Computed values

Ba₂AlAsO₆ (Fm3̄m) by GGA-PBEsol → K0 166 GPa
Li₄HfS₄ (I4̄2m) by GGA-PBEsol → K0 27 GPa
ZrSiO4 (P63mc) by GGA-PBEsol → K0 107 GPa [lab value: ZrSiO4 (I41/amd): bulk modulus = 224.5 GPa (single crystal, isothermal)]
RhPt2Cu (Pmmm) by SevenNet-0 (machine-learned potential) → K0 211 GPa